Simulation summary

SnSiGe2 [Cm]
functional: GFN1-xTB (tight binding)
mean atomic volume: 25.4 Å^3/atom

GaAlAs2 [P3m1]
functional: GFN1-xTB (tight binding)
mean atomic volume: 22.8 Å^3/atom

VW [Cmmm], ε_biax = -2% in the (001) plane
functional: PBEsol
mean atomic volume: 14.1 Å^3/atom

Li8SrCaB4O12 [P2/m]
functional: PBE
mean atomic volume: 10.6 Å^3/atom

NaCsGeBr6 [F-43m]
functional: PET-MAD-S 1.6 (machine-learned potential)
mean atomic volume: 35.7 Å^3/atom

Ag2InSn [P3m1], ε_biax = +2% in the (0001) plane
functional: SevenNet-0 (machine-learned potential)
mean atomic volume: 23.1 Å^3/atom

Ga4SbAs3 [P-43m], uniaxial strain ε = -1.5% along [110]
functional: PBEsol
mean atomic volume: 23.9 Å^3/atom

MgZnNF [P-6m2], ε_biax = -3% in the (0001) plane
functional: PBE
mean atomic volume: 11.8 Å^3/atom

BaSi [Cmcm]
functional: PET-MAD-S 1.6 (machine-learned potential)
mean atomic volume: 31.4 Å^3/atom
lab value: volume = 30.97 Å³/atom (diffraction)

Ruddlesden-Popper Eu2TiO4
functional: PET-OMat-S (machine-learned potential)
mean atomic volume: 13.6 Å^3/atom

YGaAlN3 [P1]
functional: PBEsol
mean atomic volume: 12.7 Å^3/atom

Ir
functional: r2SCAN
mean atomic volume: 14.2 Å^3/atom
lab value: volume = 14.15 Å³/atom (diffraction)

Ga2Se3 [R-3c], at p = 2 GPa
functional: SevenNet-0 (machine-learned potential)
mean atomic volume: 22.1 Å^3/atom
lab value: Ga2Se3 (Cc) at ambient pressure: volume = 24.56 Å³/atom (diffraction)

3C-SiC
functional: r2SCAN
mean atomic volume: 10.4 Å^3/atom
lab value: volume = 10.35 Å³/atom (diffraction)

ZrTiSn2S8 [C2/m], ε_biax = -2.4% in the (001) plane
functional: PET-OMAD-S (machine-learned potential)
mean atomic volume: 21.1 Å^3/atom

SnGeSi2O8 [C2], ε_biax = +2.4% in the (100) plane
functional: PBE
mean atomic volume: 16.9 Å^3/atom

Hg2SSe [Cm]
functional: LDA
mean atomic volume: 26.4 Å^3/atom

Ga3B3N5As [P3m1]
functional: r2SCAN+rVV10
mean atomic volume: 10.0 Å^3/atom

Au2TiMoO6 [P4/mmm]
functional: PBE
mean atomic volume: 12.1 Å^3/atom

BiTeCl [P63mc], +1.5% uniaxial strain along [0001]
functional: r2SCAN+D3(BJ)
mean atomic volume: 33.5 Å^3/atom

Gd2GaAlO6 [R-3]
functional: MACE-MPA-0 (machine-learned potential)
mean atomic volume: 11.0 Å^3/atom

Pb2HfTiO6 [Pmm2]
functional: rSCAN
mean atomic volume: 13.4 Å^3/atom

Sc2InN3 [P-3m1]
functional: CHGNet 0.3.0 (machine-learned potential)
mean atomic volume: 12.0 Å^3/atom

MoRu11 [R32], +0.5% uniaxial strain along [1-100]
functional: PET-OMAD-S (machine-learned potential)
mean atomic volume: 13.5 Å^3/atom